Crystal	Symmetry	Case	Method	Remark	Calculated minimum vertical band gap [eV]	experimental value
monoclinic GeSi2O6	C2	uniaxial strain ε = +1% along [100]	HSE06@PBE	-	6.640	-
WMoTe4	-	sheet, +2.4% biaxial strain in its plane	DFT-PBEsol	-	0.979	-
orthorhombic Si3Ge2Sn	Imm2	uniaxial strain ε = -1.6% along [100]	PBE0	doubtful: the step to a band edge, which was taken from another method's bands, may not hold here	1.573	-
HfNI	-	two-dimensional crystal, biaxial in-plane strain ε = +1%	HSEsol	-	2.950	-
KLiNb2O6	R3	-1% biaxial strain in the (0001) plane	HSE06@PBE	-	6.015	-
Sc3Ga2AlN6	P3m1	+3% biaxial strain in the (0001) plane	WC	-	2.038	-
cubic TiPb2SiO6	Fm-3m	-	PW91	-	1.798	-
cubic Sn3N4	I-43d	-	DFT-PBE	-	0.419	Sn3N4 (Fd-3m): band gap 1.6 eV (powder, soft X-ray absorption and emission spectroscopy)
rhombohedral TaLi2SbO6	R3	-	DFT (LDA)	-	3.479	-
cubic ScRb3Cl6	Fm-3m	-	AM05	-	4.121	-
Sn3CdO4	-	two-dimensional crystal	DFT-PBEsol	-	1.555	-
tetragonal ZrSi5N8	I-4	-	DFT-PBEsol	-	3.323	-
trigonal GeSi5C6	P3m1	-	GFN1-xTB (tight binding)	-	2.696	-
rhombohedral Li4PCl	R-3m	-1.5% (0001) biaxial strain	LDA (VWN)	-	0.508	-
orthorhombic FeB2	Pnma	+2% (010) biaxial strain	GW (G0W0@PBE)	-	0.644	-
Cs2SnPbI6	P4/m	-	GW (G0W0@PBE)	-	1.603	Cs2SnPbI6 (alloy, Pnma): band gap 1.35 eV (film, optical absorption onset)